Calculated properties

Experimentally, BaAl2Ge2 (I4/mmm) has a volume of 23.56 Å³/atom (diffraction). We ran DFT-r2SCAN on BaAl2Ge2 (I4/mmm) and found that its mean atomic volume is 23.8 Å^3/atom. We ran DFT-r2SCAN on Sc2PdSi (Pmmn) and found that its formation energy per atom is -0.87 eV/atom. We ran DFT-HSE06 on elpasolite AgCl₆Cs₂In and found that its calculated minimum vertical gap between the valence and conduction bands is 2.37 eV. Experimentally, KNbO3 (Amm2) has a formation enthalpy of -1336 kJ/mol (orthorhombic perovskite, powder, 298 K, oxide melt solution calorimetry with thermochemical cycle). We ran r2SCAN+rVV10 on orthorhombic perovskite KNbO$_{3}$ and found that its formation energy per atom is -2.83 eV/atom. We ran an estimate of Eu²⁺'s light (r2SCAN+U ΔSCF and a learned potential's force constants, scaled to measurement) on Rb$_{6}$Ba$_{3}$P$_{4}$S$_{16}$ (P$\bar{4}$) and found that its estimated Eu²⁺ 5d–4f emission energy is 2.21 eV. We ran DFT-r2SCAN on the Ni-Cu-Zn compound NiCu$_{2}$Zn (P4/mmm) and found that its net magnetization is 0.00 Bohr magnetons per atom. When Pt$_{3}$Sn/Ru/Pt(111) (ε = −1.2%, T = 100 °C) is calculated with RPBE, the center of the d band is -2.68 eV, the E$_{exch}$ with layer 2 (minimum) is 0.77 eV and the E$_{ad}$ of CO is -0.749 eV. When SnIBr (Pnma) is calculated with DFT-r2SCAN, the calculated band gap E$_{g}$ is 2.73 eV. We ran DFT-PBE on Au3PS4 (Pmn21) and found that its mean atomic volume is 27.3 Å^3/atom. We ran DFT-r2SCAN on the (111) surface of LiCaAu (F-43m) and found that its surface energy is 0.51 J/m². We ran DFT-r2SCAN on Ni2ZnGe (Fm-3m) and found that its density ρ is 8.99 g/cm³, its decomposition energy ΔE$_{d}$ (compound minus competing phases) is 49 meV per atom, its atomisation energy per atom is 3.87 eV/atom and its electronic density of states at the Fermi level N(E$_{F}$) is 0.44 per eV per atom. We ran DFT-r2SCAN on a (10$\bar{1}$1) slab of BaIr$_{3}$B$_{2}$ (barium iridium boride) (P6/mmm) and found that its surface energy is 1.28 J/m². We ran DFT-PBE on the Sr-Y-Cu compound Sr$_{2}$Y$_{2}$Cu$_{13}$ (R$\bar{3}$m) and found that its net magnetization is 0.00 Bohr magnetons per atom. When CuI, doped with 10^15.1 cm⁻³ S, grown at 200 °C with anion share 0.86 is calculated with HSE (33% exact exchange) defect energies in mass action (remark: an upper limit), the compensating charge density (log10 of the value in cm⁻³) is 12. When a (114) slab of Ca$_{3}$Si$_{4}$ (calcium silicide) (Imma) is calculated with DFT-r2SCAN, the surface energy is 0.70 J/m². When Sb$_{2}$Te$_{5}$O$_{16}$F$_{8}$ (P1) is calculated with HSE06+D3, the formation energy per atom is -1.33 eV/atom. We ran DFT-PBE on a (101) slab of Th-Ni compound ThNi (P2$_{1}$/m) (no spin) and found that its surface energy is 1.22 J/m². When SnS containing 10^19.45 Na atoms/cm³, grown at 420 °C and anion richness 1 (0 = anion-poor, 1 = anion-rich) is calculated with VASP (PBEsol with hybrid band edges) (remark: in holes, at the solubility limit), the doping limit in cm⁻³ (log10) is 20.05. We ran DFT-PBE on BaLaS2 (R-3m) and found that its net magnetization is 0.00 Bohr magnetons per atom. When the ReB2-type WB$_{2}$ (0001) surface is calculated with DFT-r2SCAN, the surface energy is 4.26 J/m². We ran rev-vdW-DF2 on ThW$_{2}$O$_{8}$ (thorium tungsten oxide) (I$\bar{4}$) and found that its calculated band gap E$_{g}$ is 3.76 eV. When Cs$_{2}$Pt$_{3}$Si$_{4}$ (cesium platinum silicide) (Ibam) (no spin) is calculated with r2SCAN+rVV10, the mean atomic volume is 25.7 Å^3/atom. When a (101) slab of Ba-Pt-Ag compound BaPt$_{2}$Ag$_{2}$ (I4/mmm) is calculated with DFT-PBE, the E$_{vac}$ − E$_{F}$ is 2.75 eV. We ran DFT-PBE on the La-Ni compound LaNi$_{2}$ (P6/mmm) and found that its largest site-resolved magnetic moment is 0.12 μB, its magnetic polarization J is 0.04 T, its absolute spin polarisation at the Fermi level is 18 % and its E(lowest non-FM order) − E(FM) is 0.2 meV per magnetic atom. We ran DFT-r2SCAN on Na2ZnO2 (Pbcn) and found that its net magnetization is 0.00 Bohr magnetons per atom. When ZnSnCl$_{6}$ (zinc tin chloride) (P312) is calculated with the study of doping limits (r2SCAN+rVV10, against HSE06's band edges), the E$_{pin}$(p-type) − E$_{VBM}$ is 1.97 eV and the n-type doping limit below the CBM is 0.04 eV. When Cu2Hf5S12 (R-3m) is calculated with DFT-r2SCAN, the formation energy per atom is -1.46 eV/atom. When the Sc-Zr-Ni-Pb compound ScZrNi$_{2}$Pb$_{2}$ (P$\bar{4}$m2) is calculated with DFT-r2SCAN, the formation energy per atom is -0.47 eV/atom. When Pb$_{2}$(BF$_{4}$)F$_{3}$ (Cm) is calculated with r2SCAN+rVV10, the net magnetization is 0.00 Bohr magnetons per atom. When the +1%-strained NC–Si–Si–CN dimer configuration is calculated with DFT-PBE, the strain and steric energy is 0.48 eV per dimer and the ionization energy (IE) is 8.47 eV. When Mg3AlP3 (R3m) is calculated with DFT-r2SCAN, the net magnetization is 0.00 Bohr magnetons per atom. We ran our DFT code (r2SCAN) on GaAs containing 10^18.06 Zn atoms/cm³, grown at 800 °C and anion richness 0.15 (0 = anion-poor, 1 = anion-rich) and found that its log10 of the free hole concentration p in cm⁻³ is 18.00, its log₁₀ of the solubility C$_{sol}$ in cm⁻³ is 20.10 and its supersaturation in energy terms is -0.868 eV.